First-principles data

Crystal, Space group, Case, lab value, Functional, Result
MnAu4Al2, "I4/mmm, No. 139", "copper replacing manganese, 1 out of 4", -, DFT-PBEsol, "cell parameter a 5.875 angstrom; c lattice constant 6.822 angstrom; ⟨dNN⟩ (dopant site, 12-fold coordination) 2.763 angstrom; volumetric strain based on volume per atom -0.604 %"
gamma2-Mn5Al8, -, "molybdenum replacing aluminum (next to 8 Al and 3 Mn), 1 out of 16", -, DFT-r2SCAN, "cell parameter a 12.73 angstrom; c lattice constant 8.026 angstrom; ⟨dNN⟩ (dopant site, 11-fold coordination) 2.752 angstrom; volumetric strain based on volume per atom 1.396 %"
Y2TaPt4Ge3, C222, "Bi substituting for Ge (5-fold site), 1 in 9", -, DFT-PBEsol, "cell parameter a 5.992 angstrom; lattice constant b 5.801 angstrom; c lattice constant 10.86 angstrom; ⟨dNN⟩ (dopant site, 5-fold coordination) 2.737 angstrom; volumetric strain based on volume per atom 2.727 %"
ordered Hf0.25Ti0.75N, "I4/mmm, No. 139", -, -, DFT-r2SCAN, cell parameter a 4.325 angstrom; c lattice constant 8.647 angstrom
4H(a)-tantalum diselenide, -, "lanthanum replacing tantalum (site 2 of 3), 1 out of 16", -, r²SCAN+D3(BJ), "cell parameter a 3.497 angstrom; c lattice constant 25.67 angstrom; ⟨dNN⟩ (dopant site, 6-fold coordination) 2.817 angstrom; volumetric strain based on volume per atom 2.760 %"
CsAgRuCl6, "P312, No. 149", -, -, DFT-PBEsol, cell parameter a 6.568 angstrom; c lattice constant 7.503 angstrom; density 3.285 g cm⁻³; mean NN distance 2.476 angstrom; average nearest-neighbor distance for chlorine atoms 2.317 angstrom
Mg3La4Ag, P4/mmm, -, -, DFT-PBEsol, cell parameter a 3.893 angstrom; c lattice constant 15.25 angstrom
La2Cu3Ga4Al, P-4m2, "Hf substituting for La, 1 in 8", -, DFT-r2SCAN, "cell parameter a 4.186 angstrom; c lattice constant 10.44 angstrom; ⟨dNN⟩ (dopant site, 16-fold coordination) 3.199 angstrom; volumetric strain based on volume per atom -2.297 %"
Hf2VTe6, "P-1, No. 2", -, -, rVV10, cell parameter a 3.896 angstrom; lattice constant b 8.323 angstrom; c lattice constant 9.097 angstrom
Ga3Al5As4Sb4, "P1, No. 1", "titanium replacing aluminum (site 1 of 5), 1 out of 10", -, DFT-PBEsol, "cell parameter a 4.181 angstrom; lattice constant b 9.379 angstrom; c lattice constant 11.08 angstrom; ⟨dNN⟩ (dopant site, 4-fold coordination) 2.603 angstrom; volumetric strain based on volume per atom 0.153 %"
ScIn2AlN4, "Amm2, No. 38", "titanium replacing scandium, 1 out of 4", -, DFT-r2SCAN, "cell parameter a 3.389 angstrom; lattice constant b 6.819 angstrom; c lattice constant 9.558 angstrom; ⟨dNN⟩ (dopant site, 4-fold coordination) 1.940 angstrom; volumetric strain based on volume per atom -0.523 %"
2H-barium nickelate, -, "rubidium replacing barium, 1 out of 6", -, DFT-r2SCAN, "cell parameter a 5.673 angstrom; c lattice constant 4.785 angstrom; ⟨dNN⟩ (dopant site, 12-fold coordination) 2.972 angstrom; volumetric strain based on volume per atom 0.953 %"
Y3AgIn3Ge2, "P31m, No. 157", -, -, DFT-r2SCAN, cell parameter a 7.426 angstrom; c lattice constant 4.311 angstrom
Hf2ZrTiO8, "Pm, No. 6", -, -, DFT-PBEsol, cell parameter a 5.518 angstrom; lattice constant b 3.283 angstrom; c lattice constant 6.387 angstrom
CsAuNH3, "C2/c, No. 15", "mercury replacing gold, 1 out of 8", -, DFT-PBEsol, "cell parameter a 7.698 angstrom; lattice constant b 6.834 angstrom; c lattice constant 16.31 angstrom; ⟨dNN⟩ (dopant site, 4-fold coordination) 2.905 angstrom; volumetric strain based on volume per atom 2.098 %"
lithium tetracyanoborate (LiBC4N4), "P-43m, No. 215", -, a = 5.481 Å (X-ray diffraction), DFT-r2SCAN, cell parameter a 5.490 angstrom